First-principles data

crystal; space group; functional; result; expt.
AgZn2InSe4; I-42m; SevenNet-0 (machine-learned potential); bulk modulus B0 48 GPa; -
wurtzite cadmium telluride; -; PBE; V/N 36.3 Å³/atom; CdTe (F-43m): volume 34.01 Å³/atom (diffraction)